First-principles data

Calculations on Cu1 Pt7 in Fm$\bar{3}$m, cubic (under uniaxial strain of +1% in the [111] direction) with DFT (PBEsol) yield a volume of 14.7 A^3/atom. In experiments on unstrained Cu1 Pt7 (Fm-3m), the volume is 14.77 Å³/atom (diffraction).

Calculations on RuGa2 in Fddd (-0.5% biaxial strain in the (001) plane) with r2SCAN meta-GGA yield a volume of 13.9 A^3/atom.

With DFT (PBEsol), we obtain for Au7 Ge1 in Fm$\bar{3}$m, cubic a volume of 17.1 A^3/atom.

Calculations on Mg1 O6 Sc2 Sn1 in P$\bar{3}$m1, trigonal with HSE06+D3 yield a volume of 12.2 A^3/atom.

Calculations on Pt1 Sn1 Ti1 in P6$_{3}$/mmc, hexagonal with DFT (PBEsol) yield a volume of 17.2 A^3/atom. As measured, Pt1 Sn1 Ti1 (F-43m) has a volume of 19.48 Å³/atom (diffraction).

Calculations on As2 Ga3 N1 in Imm2, orthorhombic with WC yield a volume of 18.7 A^3/atom.

With r2SCAN meta-GGA, we obtain for C2 Hf1 N2 Ti3 in Pmmm, orthorhombic (-0.5% isotropic strain within the (001) plane) a volume of 10.4 A^3/atom.

Calculations on Ruddlesden-Popper Ba$_{2}$ZrO$_{4}$ in I4/mmm, tetragonal (under uniaxial strain of +2% in the [001] direction) with PET-MAD-S 1.6 (machine-learned potential) yield a volume of 17.1 A^3/atom. As measured, unstrained Ba2ZrO4 (I4/mmm) has a volume of 17.16 Å³/atom (diffraction).

With r2SCAN+D3(BJ), we obtain for C$_{6}$H$_{6}$N$_{4}$O$_{2}$ in P$\bar{1}$, triclinic a volume of 9.0 A^3/atom. Experimentally, it has a volume of 9.31 Å³/atom (153 K, diffraction).

Calculations on Hg6 Mg2 S5 Se3 in P3m1, trigonal with DFT (PBEsol) yield a volume of 26.0 A^3/atom.

Calculations on hexagonal MnNiSi (under 3 GPa pressure) with HISS (remark: doubtful) yield a volume of 12.2 A^3/atom.

Calculations on theta-Al2Cu in I4/mcm (-2.4% biaxial strain in the (100) plane) with SevenNet-0 (machine-learned potential) yield a volume of 14.6 A^3/atom. Measurements on unstrained Al2Cu (I4/mcm) find a volume of 14.96 Å³/atom (diffraction).

With r2SCAN+D3(BJ)-ATM, we obtain for C4H6N4O3S2 in P-1 (at 2 GPa) (remark: doubtful: the cell isn't fully relaxed) a volume of 9.6 A^3/atom. Experimentally, C4H6N4O3S2 (P-1) at ambient pressure has a volume of 10.81 Å³/atom (100 K, diffraction).

With PET-MAD-S 1.6 (machine-learned potential), we obtain for In3GaAs2Sb2 in Fmm2 (+0.75% biaxial strain in the (001) plane) a volume of 30.2 A^3/atom.

With r2SCAN meta-GGA, we obtain for Hg5 S1 Se1 Te3 in R3m, rhombohedral (-0.8% isotropic strain within the (0001) plane) a volume of 32.2 A^3/atom.

With r2SCAN meta-GGA, we obtain for chromous sulfide in P6$_{3}$/mmc, hexagonal (remark: not the ground state) a volume of 16.7 A^3/atom. In experiments on it, the volume is 14.81 Å³/atom (diffraction).